Simulation summary

Calculations on dibismuth tritelluride (Bi$_{2}$Te$_{3}$) (R-3m, no. 166) (3 GPa) with DFT-r2SCAN yield an a-axis length of 4.360 Å, a c of 28.94 Å, a mass per unit volume of 8.373 g/cm³, a mean nearest-neighbour (NN) spacing of 3.114 Å, a shortest Bi nearest-neighbour distance of 3.094 Å and a d$_{max}$ from Bi to its first coordination shell of 3.288 Å. As measured, Bi2Te3 (tetradymite structure, R-3m) at ambient pressure has a density of 7.86 g/cm³ (from X-ray cell). As measured, Bi2Te3 (tetradymite, R-3m) at ambient pressure has a = 4.38, c = 30.45 Å (298 K).

With DFT-r2SCAN, we obtain for D1a Ni$_{4}$W (ε$_{biax}$ = -3% in the (110) plane) a mean atomic volume of 11.1 Å³ per atom. As measured, unstrained Ni4W (I4/m) has a volume of 11.67 Å³/atom (diffraction).

With PBEsol+D3(BJ), we obtain for Al$_{2}$PAs (P-4m2, no. 115) (remark: without LO-TO splitting) a top zone-centre optical mode of 428 1/cm.

With DFT-HSE06, we obtain for Zr$_{3}$TaAu$_{8}$ intermetallic (Immm, no. 71) a DOS near E$_{F}$ (about ±0.4 eV) of 0.360 states/eV per atom.

Calculations on Cu2Co3PtAl2 (Pmmm) (on the lattice of Ir2Co3PtAl2) with HISS yield a net magnetic moment μ of 0.71 μ_B/atom.

With MN12-SX, we obtain for Zr2Hf2C3N (R-3m) a DOS near E$_{F}$ (about ±0.2 eV) of 0.120 states/eV per atom.

Calculations on InTeO3H (P-1) with MGGAC yield a lowest photon energy hν with α ≥ 10 μm⁻¹ of 4.020 eV, a power reflection coefficient at 589 nm of 12.57 %, a refractive index at 589 nm of 2.099, a 589 nm extinction coefficient of 0.000, a refractive index at 193 nm of 2.247 and a 193 nm extinction coefficient of 1.085.

With revTPSS, we obtain for AgInS2O8 (C2/m) a lowest photon energy hν with α ≥ 10 μm⁻¹ of 5.477 eV, a power reflection coefficient at 589 nm of 7.691 %, a refractive index at 589 nm of 1.768, a 589 nm extinction coefficient of 0.000, a refractive index at 193 nm of 1.996 and a 193 nm extinction coefficient of 0.304.

Calculations on Ag4InGa5 (Cm) with SOGGA yield a mean atomic volume of 18.6 Å³ per atom.

Calculations on selenium(VI) fluoride (SeF$_{6}$) (Im-3m, no. 229) (6 GPa) with HSE06+D3 yield a calculated E$_{gap}$ of 7.01 eV.

Calculations on Ta$_{2}$V$_{3}$W intermetallic (R-3m, no. 166) (ε$_{biax}$ = +1% in the (11-20) plane) with DFT (LDA) yield a calculated E$_{gap}$ of 0.00 eV.

With DFT-HSE06, we obtain for the indium aluminum antimonide In$_{2}$AlSb$_{3}$ (I4/mmm, no. 139) (uniaxial strain ∥ [110]: +3%, transverse dimensions constant) a calculated E$_{gap}$ of 0.00 eV.

With DFT-PBEsol, we obtain for Pt$_{5}$NiZn$_{4}$ intermetallic (P4/mmm, no. 123) a mean atomic volume of 13.7 Å³ per atom.

Calculations on the calcium indium barium chloride CaIn$_{2}$BaCl$_{6}$ (R3, no. 146) (in the CaIn$_{2}$PbCl$_{6}$ lattice) with DFT-PBEsol yield a CBM effective mass of 1.02 m0.

Calculations on HfMoNb (P4/nmm) with MS2 (remark: doubtful: it includes the strain energy of another functional's geometry) yield an E$_{f}$ of -0.05 eV/atom.

Calculations on GeBi6Te10 (R-3m) (-3.6% biaxial strain in the (0001) plane, other dimensions held) with r2SCAN+D3(BJ) yield a mean nearest-neighbour (NN) spacing of 3.022 Å, a shortest Bi nearest-neighbour distance of 3.014 Å and a d$_{max}$ from Bi to its first coordination shell of 3.216 Å.

With DFT-r2SCAN, we obtain for CsNiO2 (Cmcm) (spins alternating (110) planes) a net magnetic moment μ of 0.00 μ_B/atom.

With optPBE-vdW, we obtain for δ′-niobium(III) nitride (P6$_{3}$/mmc, no. 194) (-1.5% axial strain in the [11-20] direction) a mean atomic volume of 10.7 Å³ per atom. As measured, unstrained NbN (P63/mmc) has a volume of 10.55 Å³/atom (diffraction).

With v2-sregTM, we obtain for Pt$_{8}$Al intermetallic (I4/mmm, no. 139) a calculated E$_{gap}$ of 0.00 eV.

Calculations on the titanium tantalum niobium oxide TiTa$_{2}$NbO$_{8}$ (C222, no. 21) with DFT-r2SCAN yield an E$_{f}$ of -2.93 eV/atom.

With TASK, we obtain for the lithium lanthanum nickel silicide LiLaNiSi (F-43m, no. 216) a harmonic mean of the directional hole effective masses of 0.800 m0.

With DFT-PBEsol, we obtain for the rubidium nickel chloride Rb$_{2}$NiCl$_{5}$ (I4mm, no. 107) a minimum optical phonon frequency ω$_{min}$ at the Γ point (imaginary modes negative) of 42.48 1/cm.

With DFT-HSE06, we obtain for CoNi5In2 (I4/mmm) (remark: doubtful: it relaxed to a cell whose proportions differ from the given one's by over 8%) a DOS near E$_{F}$ (about ±0.2 eV) of 0.307 states/eV per atom, a spin polarization P close to the Fermi level of -11.09 % and a maximum site-projected spin moment of 2.065 μB.

Calculations on MnFe8Pt3Pd4 (P4mm) (on the lattice of MnFe8Co3Pd4) with optB88-vdW yield a DOS near E$_{F}$ (about ±0.4 eV) of 0.977 states/eV per atom, a spin polarization P close to the Fermi level of -28.72 % and a maximum site-projected spin moment of 2.742 μB.